First-principles data

cubic Sc1 Sn2 (#227) was studied in DFT (LDA), where its DOS near E_F (about ±0.2 eV) equals 1.175 states/eV per atom.
Within PBE+D3(BJ), Ga2B2N3P (P3m1) is found to have a DOS near E_F (about ±0.2 eV) of 0.225 states/eV per atom.
trigonal Re7 Ta3 (#156) was studied in DFT-PBEsol, where its DOS near E_F (about ±0.2 eV) equals 0.921 states/eV per atom.
Within RPBE, cubic Pt1 Si1 (#221) (same cell size and shape as CoSi) is found to have a DOS near E_F (about ±0.2 eV) of 0.224 states/eV per atom, a Fermi velocity averaged over the Fermi surface of 11.73 10⁵ m/s, an isotropic shear modulus μ (Hill approximation) of 71.48 GPa, a modulus of elasticity (Hill average) of 206.8 GPa, a second-order elastic constant C11 of 651.1 GPa and a second-order elastic constant C12 of 640.7 GPa.
Within DFT-PBE, tetragonal As1 Cu4 Sb1 (#99) (+0.75% equibiaxial strain in (001)) is found to have a DOS near E_F (about ±0.2 eV) of 0.340 states/eV per atom and a strain energy of 0.307 meV per atom.
Within GFN1-xTB (tight binding), a sheet of Nb1 Se2 (strained +2.4% along both in-plane axes) is found to have a DOS near E_F (about ±0.2 eV) of 1.609 states/eV per atom, a strain energy of 6.563 meV per atom and a mean normal membrane stress (tension positive) of 1.323 N/m.
tetragonal Ga5 P1 Sb4 (#123) was studied in r²SCAN+D4 (remark: doubtful), where its DOS near E_F (about ±0.2 eV) equals 0.447 states/eV per atom.
rhombohedral Fe2 Lu1 O4 (#166) (treated as non-magnetic) was studied in DFT-PBEsol, where its DOS near E_F (about ±0.2 eV) equals 1.004 states/eV per atom and its energy relative to the ferromagnetically initialized state equals 683.0 meV per Fe atom.
cubic Fe1 Pt3 (#221) (same cell size and shape as Ni₃Fe) was studied in RPBE, where its DOS near E_F (about ±0.2 eV) equals 1.028 states/eV per atom, its Fermi velocity averaged over the Fermi surface equals 3.916 10⁵ m/s, its degree of spin polarisation around E_F equals -42.90 % and its largest local magnetic moment (spin contribution) equals 2.764 μ_B. When unstrained Fe1 Pt3 (Cu3Au type, Pm-3m) is measured, the ordered moment is 3.3 μB (for Fe, atomically ordered, neutron diffraction).
Within DFT-PBE, hexagonal As1 Ni1 (#194) (same cell size and shape as MnAs) is found to have a DOS near E_F (about ±0.2 eV) of 0.602 states/eV per atom, a Fermi velocity averaged over the Fermi surface of 5.475 10⁵ m/s and a largest local magnetic moment (spin contribution) of 0.000 μ_B.
Within DFT-PBEsol, cubic Cu1 Rh1 (#221) (remark: doubtful: differences from other cells or methods may come from unequal k-meshes, smearings or other settings) is found to have a DOS near E_F (about ±0.2 eV) of 1.844 states/eV per atom, a Fermi velocity averaged over the Fermi surface of 2.666 10⁵ m/s, a degree of spin polarisation around E_F of -10.19 % and a largest local magnetic moment (spin contribution) of 0.389 μ_B.
Within DFT-PBEsol, rhombohedral Fe2 O3 (#167) (-1% equibiaxial strain in (0001)) is found to have a DOS near E_F (about ±0.2 eV) of 0.794 states/eV per atom, a degree of spin polarisation around E_F of -97.79 %, a largest local magnetic moment (spin contribution) of 0.932 μ_B, a strain energy of 2.091 meV per atom and a mean in-plane stress (negative in compression) of -3.343 GPa. Experiment gives unstrained Fe2 O3 (α, R-3c) an ordered moment of 4.9 μB (for Fe, 4.2 K).
D023 ZrAl₃ (+1% equibiaxial strain in (001)) was studied in DFT-PBEsol, where its DOS near E_F (about ±0.2 eV) equals 0.278 states/eV per atom, its strain energy equals 2.805 meV per atom and its mean in-plane stress (negative in compression) equals 2.517 GPa.
Within LAK, tetragonal Mg1 O2 (#141) is found to have a DOS near E_F (about ±0.2 eV) of 1.418 states/eV per atom.
Within DFT (LDA), Cd4S2SeTe (P4mm) is found to have a DOS near E_F (about ±0.2 eV) of 0.129 states/eV per atom.
Within DFT-PBEsol, TiTa2NbC4 (C2/m) (+2% uniaxial strain along [100], other dimensions held) is found to have a DOS near E_F (about ±0.2 eV) of 0.325 states/eV per atom, a strain energy of 7.156 meV per atom and a longitudinal stress in uniaxial tension (+) or compression (−) of 10.98 GPa.
Within DFT-PBEsol, orthorhombic Al1 Co1 Ni1 Pt1 (#47) is found to have a DOS near E_F (about ±0.2 eV) of 1.028 states/eV per atom, a Fermi velocity averaged over the Fermi surface of 2.338 10⁵ m/s, a degree of spin polarisation around E_F of -59.93 % and a largest local magnetic moment (spin contribution) of 1.238 μ_B.
Within DFT-PBEsol, rhombohedral Ag1 Ni1 (#166) (at p = 1.5 GPa) (remark: doubtful) is found to have a DOS near E_F (about ±0.2 eV) of 0.977 states/eV per atom and a degree of spin polarisation around E_F of -49.10 %.
hexagonal C1 W1 (#186) (+3.6% equibiaxial strain in (0001)) was studied in LDA (VWN), where its DOS near E_F (about ±0.2 eV) equals 0.433 states/eV per atom.
Within DFT (LDA), bct In is found to have a DOS near E_F (about ±0.2 eV) of 0.479 states/eV per atom, a Fermi velocity averaged over the Fermi surface of 14.18 10⁵ m/s, a second-order elastic constant C11 of 45.29 GPa, a second-order elastic constant C12 of 51.87 GPa, a second-order elastic constant C13 of 46.55 GPa and a second-order elastic constant C33 of 47.28 GPa. Measurements on it find a C11 of 44.5 GPa (single crystal, 293 K), a C12 of 39.5 GPa (single crystal, 293 K), a C13 of 41.51 GPa (bct, single crystal, 300 K) and a C33 of 45.15 GPa (tetragonal, single crystal, 300 K, adiabatic).
Within DFT (LDA), Cd3CSe (Pmmm) is found to have a DOS near E_F (about ±0.2 eV) of 0.141 states/eV per atom.
Ni was studied in DFT-PBEsol, where its DOS near E_F (about ±0.2 eV) equals 1.633 states/eV per atom, its Fermi velocity averaged over the Fermi surface equals 2.874 10⁵ m/s, its degree of spin polarisation around E_F equals -79.17 %, its isotropic shear modulus μ (Hill approximation) equals 104.2 GPa, its modulus of elasticity (Hill average) equals 270.9 GPa and its second-order elastic constant C11 equals 309.5 GPa. Experimentally, it has a shear modulus of 75.8 GPa (293 K), a Young's modulus of 200 GPa (annealed) and a C11 of 248.1 GPa (single crystal, 300 K).
hexagonal Co1 Ge2 Mn2 Ni1 (#187) was studied in rev-vdW-DF2, where its DOS near E_F (about ±0.2 eV) equals 0.779 states/eV per atom, its degree of spin polarisation around E_F equals -18.04 % and its largest local magnetic moment (spin contribution) equals 2.608 μ_B.
Within DFT (r2SCAN), orthorhombic Au1 Cu1 Sn2 (#58) (uniaxially strained by +1% along [010]) is found to have a DOS near E_F (about ±0.2 eV) of 0.314 states/eV per atom.
monoclinic Hf1 S1 Sn1 Te3 (#6) was studied in PBE+D3(BJ) (remark: doubtful), where its DOS near E_F (about ±0.2 eV) equals 0.267 states/eV per atom.
Within rSCAN, TaNi2 (I4/mmm) is found to have a DOS near E_F (about ±0.2 eV) of 0.404 states/eV per atom and a Fermi velocity averaged over the Fermi surface of 4.461 10⁵ m/s.
CoMnAs2 (Pmn21) (at 16 GPa) was studied in LAK (remark: doubtful), where its DOS near E_F (about ±0.2 eV) equals 0.512 states/eV per atom, its degree of spin polarisation around E_F equals -55.04 % and its largest local magnetic moment (spin contribution) equals 2.317 μ_B.
tetragonal La1 O2 Se1 Ti1 (#123) was studied in PW91+U, where its DOS near E_F (about ±0.2 eV) equals 0.393 states/eV per atom.
A sheet of Se4 Ti1 Zr1 (strained -0.5% along both in-plane axes) was studied in DFT-PBEsol, where its DOS near E_F (about ±0.2 eV) equals 0.186 states/eV per atom, its strain energy equals 0.558 meV per atom and its mean normal membrane stress (tension positive) equals -0.426 N/m.
Within DFT-PBE, monoclinic C1 Si1 Sn2 (#8) is found to have a DOS near E_F (about ±0.2 eV) of 0.326 states/eV per atom.
ZrReS2Se2 (P-6m2) was studied in rev-vdW-DF2, where its DOS near E_F (about ±0.2 eV) equals 0.505 states/eV per atom.
Within DFT-PBE, tetragonal Ba1 S6 Sn1 Ti2 (#123) (at p = 2 GPa) (remark: doubtful) is found to have a DOS near E_F (about ±0.2 eV) of 0.247 states/eV per atom.